Simulation summary

| crystal | space group | system | expt. | method | remark | result |
|---|---|---|---|---|---|---|
| Cd6Co | R-3, no. 148 | - | - | PBEsol+DMFT | - | maximum long-time d-shell magnetic moment in the paramagnetic phase 0.584 μ_B; largest instantaneous d-shell moment m_inst 1.413 μ_B; m*/m_band 1.633 |
| BiCuS2 | R-3m, no. 166 | - | BiCuS2 (Pnma): band gap = 1.65 eV | HSE06 | - | theoretical lowest direct band-gap energy E_dir 1.583 eV |
| AgCa2Ni4Sb3 | P-4m2, no. 115 | - | - | GGA-PBEsol | - | heat of formation -0.46 eV/atom |
| CdS2Se2Zn3 | Pmm2, no. 25 | - | - | Stillinger-Weber (force field) | - | lowest zone-center optical phonon frequency (negative if imaginary) 63.39 cm⁻¹ |
| Al4AsGa2Sb5 | P3m1, no. 156 | - | - | GGA-PBEsol | without LO-TO splitting | maximum zone-center phonon frequency (no LO-TO splitting) 351 cm⁻¹ |
| In5Ga3P8 | C2/m | - | - | optB86b-vdW | doubtful | average DOS within approximately ±0.4 eV of the Fermi level 0.457 states/eV per atom |
| CrV2MoN4 | P-3m1 | P-3m1 order with 18% unlike pairs | - | AM05 | doubtful: it includes the strain energy of another functional's geometry | total energy minus that of the P3m1 configuration in which 9% of pairs are unlike -34.47 meV/atom |
| MoSe6V2 | P-6m2, no. 187 | - | - | TASK | - | maximum atom-resolved spin moment 1.306 μ_B |
| S | P3221, no. 154 | - | S (octahedral (orthorhombic), Fddd): density = 2.07 g/cm³ (273 K) | HSE06+D3 | - | cell parameter a 8.029 Å; lattice parameter c 4.326 Å; density 1.984 g/cm³; avg. NN distance r_NN 2.041 Å; shortest bond length from S to its first coordination sphere 2.039 Å; longest S bond length in the first coordination shell 2.044 Å |
| P4S9 | P21/c | +2% uniaxial strain along [100], other dimensions held | - | rVV10 | - | hole effective mass m_h* harmonically averaged over directions 2.880 m_0; strain energy per atom 0.557 meV/atom; uniaxial tensile stress (negative in compression) 0.333 GPa |
| famatinite-type Cu3SbSe4 | - | uniaxial strain ε = +1% along [001] | unstrained Cu3SbSe4 (I-42m): band gap = 0.31 eV | HSE06 | - | theoretical band gap 0.00 eV |
| K4O5W | I4, no. 79 | -1% isotropic strain within the (110) plane | - | HSE06 | - | theoretical band gap 4.81 eV |
| Al5CoPt4 | P4/mmm, no. 123 | - | - | mBEEF | - | theoretical band gap 0.00 eV |
| Fe2PtPdNi4 | Pmm2 | - | - | r²SCAN | - | cell parameter a 3.626 Å; b lattice parameter 3.670 Å; lattice parameter c 7.316 Å; density 11.05 g/cm³; avg. NN distance r_NN 2.521 Å |
| SnV2 | Cmcm, no. 63 | - | - | LDA | - | atomic volume 15.0 Å³/atom |
| Co2Mo3NiSi3 | P3m1, no. 156 | uniaxial strain ε = -2% along [1-100] | - | PET-OMat-S (machine-learned potential) | - | atomic volume 14.3 Å³/atom |
| Cl2HgO2Pb2 | C2/m, no. 12 | +2.4% isotropic strain within the (010) plane | - | DSH | - | theoretical band gap 4.00 eV |
| Al2Mo2TaW3 | C2, no. 5 | ε_biax = -1.5% in the (001) plane, all other strains zero | - | r²SCAN+rVV10 | - | average DOS within approximately ±0.2 eV of the Fermi level 0.281 states/eV per atom |
| Ge2Si2Sn | Imm2, no. 44 | - | - | MS0 | doubtful: it includes the strain energy of another functional's geometry | heat of formation 0.11 eV/atom |
| CuGaP2Se6 | P-31c, no. 163 | - | - | r²SCAN+D3(BJ) | - | heat of formation -0.25 eV/atom |
| C6N4 | P21/c, no. 14 | pressurized to 8 GPa | - | rev-vdW-DF2 | - | atomic volume 11.2 Å³/atom |
| Mo2Se3Te | P-6m2, no. 187 | - | - | TASK | - | hole effective mass m_h* harmonically averaged over directions 0.876 m_0 |
| MnCoCl3I | P1 | - | - | HSE06 | not the ground state | net magnetic moment μ 1.33 μB/atom |
| Cu2Mn2O6Te | C2/m, no. 12 | - | - | PET-OMat-S (machine-learned potential) | not the ground state | lowest zone-center optical phonon frequency (negative if imaginary) -129.8 cm⁻¹ |
| SiGe5N8 | Pm | +5.4% shear strain between [001] and [010] | - | HSE06 | - | avg. NN distance r_NN 1.798 Å; shortest bond length from Ge to its first coordination sphere 1.813 Å; longest Ge bond length in the first coordination shell 1.864 Å |
| MoRu4Ti5 | P4/mmm, no. 123 | under +1.5% shear between [001] and [110] | - | GGA-PBEsol | - | average DOS within approximately ±0.2 eV of the Fermi level 0.546 states/eV per atom; strain energy per atom 0.762 meV/atom; tangential stress 1.171 GPa |
| GaP5Sc2Y2 | R-3m, no. 166 | - | - | GGA-PBEsol | - | atomic volume 19.4 Å³/atom |
| Fe5Pt2 | C2/m, no. 12 | - | - | GGA-PBEsol | - | mean bond length between the Pt site and its 8 nearest neighbours 2.625 Å |
| CaNa3Se4Y | P-43m, no. 215 | - | - | PET-OMat-S (machine-learned potential) | - | G_H 9.49 GPa; isotropic Young's modulus in the Voigt–Reuss–Hill (VRH) scheme 26.03 GPa; single-crystal elastic constant C11 46.83 GPa; single-crystal elastic constant C12 27.14 GPa; single-crystal elastic constant C44 9.26 GPa; Poisson's ratio from the Hill-averaged bulk and shear moduli 0.371 |
| Al3PtRu2 | Cmmm, no. 65 | - | - | r²SCAN | - | cell parameter a 4.188 Å; b lattice parameter 12.60 Å; lattice parameter c 3.064 Å; density 9.822 g/cm³; avg. NN distance r_NN 2.570 Å |
| Ta2Ir5Mn | Amm2 | - | - | GGA-PBEsol | - | net magnetic moment μ 0.27 μB/atom |
| S2V | P42/mnm, no. 136 | under +3.38% shear between [001] and [110] | - | r²SCAN | - | average DOS within approximately ±0.2 eV of the Fermi level 0.828 states/eV per atom; strain energy per atom 4.501 meV/atom; tangential stress 2.494 GPa |